YBaCuFeO5 (P4mm), +2% uniaxial strain along [001] by r2SCAN-L (remark: not the ground state) -> density of electronic states g(E) within roughly 0.2 eV on either side of the Fermi level 0.160 states/eV per atom, DOS spin polarization near E$_{F}$ 1.10 %, largest on-site spin moment 3.762 μ_B
HfPb$_{2}$ (P4/nmm), on the lattice of HfSb2 by OFR2 -> density of electronic states g(E) within roughly 0.2 eV on either side of the Fermi level 0.623 states/eV per atom
Ti$_{2}$CSi (Pmn2$_{1}$), on the lattice of Zr2CSi by MS1 -> density of electronic states g(E) within roughly 0.2 eV on either side of the Fermi level 0.363 states/eV per atom
Heusler FeCo$_{2}$Ge (Fm-3m) by r2SCAN meta-GGA -> density of electronic states g(E) within roughly 0.2 eV on either side of the Fermi level 0.154 states/eV per atom, ⟨v$_{F}$⟩ 9.837 10⁵ m/s, DOS spin polarization near E$_{F}$ 96.77 %, largest on-site spin moment 3.143 μ_B
Pt$_{2}$AgZn (Pmm2) by HSE12 -> density of electronic states g(E) within roughly 0.2 eV on either side of the Fermi level 0.253 states/eV per atom, ⟨v$_{F}$⟩ 10.27 10⁵ m/s
In$_{3}$TeIS (P3m1) by HSE06 hybrid DFT -> density of electronic states g(E) within roughly 0.2 eV on either side of the Fermi level 0.203 states/eV per atom
Ga$_{3}$AlPBi$_{3}$ (Pmm2) by mTASK -> density of electronic states g(E) within roughly 0.2 eV on either side of the Fermi level 0.013 states/eV per atom
ZrTiWSi$_{6}$ (P2) by AM05 -> density of electronic states g(E) within roughly 0.2 eV on either side of the Fermi level 0.258 states/eV per atom
WRuCo2 (I-4m2) by r2SCAN meta-GGA -> density of electronic states g(E) within roughly 0.2 eV on either side of the Fermi level 0.875 states/eV per atom, ⟨v$_{F}$⟩ 3.570 10⁵ m/s, DOS spin polarization near E$_{F}$ -36.93 %, largest on-site spin moment 1.575 μ_B
ZrWGeSi$_{3}$ (P4mm), on the lattice of TaWGeSi3 by r2SCAN meta-GGA -> density of electronic states g(E) within roughly 0.2 eV on either side of the Fermi level 0.281 states/eV per atom, Drude plasma energy ħω_p averaged over directions 4.760 eV, unscreened plasma energy in the basal plane 5.166 eV, c-axis Drude plasma frequency 3.822 eV, direction-averaged resistivity scaling figure of merit (ρ$_{0λ}$) 15.31 10⁻¹⁶ Ω m², ρλ perpendicular to the c-axis 13.29 10⁻¹⁶ Ω m²
Ta3Pd2Zn (P4mm) by r2SCAN+D3(BJ) -> density of electronic states g(E) within roughly 0.2 eV on either side of the Fermi level 0.684 states/eV per atom
ZrPt$_{2}$S$_{2}$Te$_{4}$ (P3m1) by r2SCAN+rVV10+SOC -> density of electronic states g(E) within roughly 0.2 eV on either side of the Fermi level 0.414 states/eV per atom
W$_{4}$Ru$_{3}$ (R3m) by r2SCAN+D3(BJ)-ATM+SOC -> density of electronic states g(E) within roughly 0.2 eV on either side of the Fermi level 0.904 states/eV per atom
LaIrRh (Imma) by r2SCAN meta-GGA -> density of electronic states g(E) within roughly 0.2 eV on either side of the Fermi level 0.496 states/eV per atom, Drude plasma energy ħω_p averaged over directions 3.131 eV, direction-averaged resistivity scaling figure of merit (ρ$_{0λ}$) 22.08 10⁻¹⁶ Ω m²
AgLaSn (P4/nmm) by r2SCAN-L -> density of electronic states g(E) within roughly 0.2 eV on either side of the Fermi level 0.313 states/eV per atom
FePt (iron platinum) (Amm2) by r2SCAN meta-GGA -> density of electronic states g(E) within roughly 0.2 eV on either side of the Fermi level 0.552 states/eV per atom, DOS spin polarization near E$_{F}$ -45.41 %, largest on-site spin moment 3.272 μ_B; vs lab value: FePt (P4/mmm): ordered moment = 2.8 μB (for Fe)
YAu$_{5}$ (F-43m) by WC -> density of electronic states g(E) within roughly 0.2 eV on either side of the Fermi level 0.539 states/eV per atom
C15 TaCr$_{2}$, +0.75% biaxial strain in the (111) plane by DFT (PBEsol) -> density of electronic states g(E) within roughly 0.2 eV on either side of the Fermi level 1.013 states/eV per atom, E$_{strain}$ 1.695 meV atom⁻¹, average in-plane stress (σ$_{xx}$ + σ$_{yy}$)/2 (tensile > 0) 2.716 GPa
Zr$_{4}$V$_{2}$C$_{3}$ (P31m), on the lattice of Nb4V2C3 by HISS -> density of electronic states g(E) within roughly 0.2 eV on either side of the Fermi level 0.500 states/eV per atom
CaLa$_{2}$Zn (P4/mmm), -0.8% biaxial strain in the (100) plane by r2SCAN+SOC -> density of electronic states g(E) within roughly 0.2 eV on either side of the Fermi level 1.060 states/eV per atom, ⟨v$_{F}$⟩ 2.531 10⁵ m/s, E$_{strain}$ 0.506 meV atom⁻¹, average in-plane stress (σ$_{xx}$ + σ$_{yy}$)/2 (tensile > 0) -0.313 GPa
Au$_{2}$InPdSb$_{2}$ (R3m) by r2SCAN meta-GGA -> density of electronic states g(E) within roughly 0.2 eV on either side of the Fermi level 0.471 states/eV per atom
Si$_{3}$CSn$_{2}$ (Imm2), +0.75% biaxial strain in the (100) plane by rVV10 -> density of electronic states g(E) within roughly 0.2 eV on either side of the Fermi level 0.165 states/eV per atom
CoTeI (Pmmn) by r2SCAN+rVV10 -> density of electronic states g(E) within roughly 0.2 eV on either side of the Fermi level 0.339 states/eV per atom
Nb2Fe (P-3m1) by DFT (PBEsol) -> density of electronic states g(E) within roughly 0.2 eV on either side of the Fermi level 0.742 states/eV per atom, G$_{Hill}$ 75.68 GPa, E$_{VRH}$ 203.2 GPa, elastic tensor component C$_{11}$ 311.8 GPa, elastic tensor component C$_{12}$ 155.7 GPa, elastic tensor component C$_{13}$ 176.4 GPa